Simulation summary

Crystal; Space group; System; Theory; Remark; Result; expt.
WMoTe₄; Pmn2₁, #31; free-standing 2D crystal, 1L nanosheet; rev-vdW-DF2; doubtful: it includes the strain energy of another functional's geometry; energy of formation -0.05 eV/atom; -
In₂GaAl₃P₆; Cm, #8; neutral missing P atom (site 4 of 4), supercell size: 36 atoms; DFT (r2SCAN); doubtful; "net spin moment of the cell 0.444 μB; largest spin moment on one atom 0.053 μB"; -
Ca₄Te₃Se; Pm3̄m, #221; -; DFT (r2SCAN); -; hole mass (harmonic mean over directions) 0.352 m_e; -
ilmenite NiTiO3; R-3; -; PBEsol+U; -; net moment 0.40 μB/atom; saturation moment per atom 0.446 μB (in a saturating field, 1.5 K, pulsed-field magnetisation)
Mg₂CoO₄; Fd3̄m, #227; neutral missing Mg atom, supercell size: 28 atoms; MS2; doubtful; "net spin moment of the cell 2.046 μB; largest spin moment on one atom 3.083 μB"; -
B2 CoGa(110) surface; Pm3̄m, #221; 12.2 Å thick film; DFT-PBE; -; "mean distance to the nearest neighbour 2.464 Å; distance between the film's outermost nuclei 10.62 Å; shortest distance between two atoms 2.412 Å"; -
NbMoSe₂Te₂; P3m1, #156; Fe substituting for Mo, 1 of 4 replaced; rev-vdW-DF2; -; substitution energy 1.62 eV; -
Au₆CdZrSeS₅; P1, #1; -; DFT-PBEsol; -; "hole mass (harmonic mean over directions) 1.548 m_e; energy of mixing from Au6CdZrSe6 and Au6CdZrS6 in the R3 structure 4.200 meV/atom"; -
ZrNbC2; R-3m; (11-20) surface, 9.6 Å film; MACE-MPA-0 (machine-learned potential); -; surface energy 2.81 J/m2; -
cubic AlN(110) surface; F4̄3m, #216; 9.3 Å thick film; PET-OMAD-S (machine-learned potential); -; surface energy 2.35 J/m2; -
HfPdSi; Pnma; neutral Hf vacancy, 24-atom cell; DFT-PBE; -; "mean outward shift of the defect site's first shell of neighbours -0.025 Å; largest shift of a host atom 0.094 Å"; -
HfSi; P6₃/mmc, #194; -; DFT-PBEsol; -; density of states within about 0.2 eV of the Fermi level 0.341 states/eV per atom; -
cubic BN; -; -; DFT (r2SCAN); -; volume 5.9 Å³/atom; volume 5.91 Å³/atom (diffraction)
SrCO₃(110) surface; Pnma, #62; 11.2 Å thick film; revPBE; -; ionization energy 5.44 eV; -
AgCu₂Sn(010) surface; P2₁/m, #11; 8.7 Å thick film; DFT (r2SCAN); -; calculated band gap 0.00 eV; -
β-GaS; -; free-standing 2D crystal, 1L nanosheet; PBEsol+D3; -; calculated band gap 2.44 eV; GaS (2H hexagonal, P63/mmc): band gap 2.7 eV (few layers, 5 layers, spectroscopic imaging ellipsometry)
ZnFe₂O₄; I4₁/amd, #141; neutral Fe-on-Zn antisite defect, supercell size: 28 atoms; DFT-PBE; -; "mean outward shift of the defect site's first shell of neighbours -0.085 Å; largest shift of a host atom 0.121 Å"; -
rutile SnO₂(001) surface; P4₂/mnm, #136; 9.7 Å thick film; revPBE+D3(BJ); -; ionization energy 6.33 eV; SnO2 (P42/mnm): ionisation energy 7.9 eV
K2PtS2; Immm; (010) surface, 10.3 Å film; HSE06@PBE; -; calculated smallest direct gap 1.940 eV; -
Cd₃SSe₂(100) surface; Imm2, #44; 8.6 Å thick film; DFT-PBEsol; doubtful: it includes the strain energy of another functional's geometry; surface energy 0.43 J/m2; -
Hf₃Zr₂Se₁₀; P3̄m1, #164; P substituting for Se (site 1 of 5), 1 of 30 replaced; r2SCAN+D3(BJ); -; substitution energy 2.20 eV; -
tsumoite (BiTe); -; Se substituting for Te (site 2 of 3), 5.56% Se-doped; PBE+D3(BJ); -; "lattice constant a 4.405 Å; lattice constant c 23.67 Å; mean distance from the doped site to its 6 nearest neighbours 3.201 Å; change in volume per atom -1.042 %"; -
InAlP₂(112̄0) surface; R3m, #160; 9.9 Å thick film; hybrid DFT (HSE06); -; calculated band gap 1.74 eV; In0.5Al0.5P (zincblende random alloy, F-43m): smallest direct gap 2.6 eV (film, low-temperature optical absorption)
SrCu₂B₂O₆; I4/mcm, #140; -; DFT-PBE; not the ground state; net moment 0.18 μB/atom; -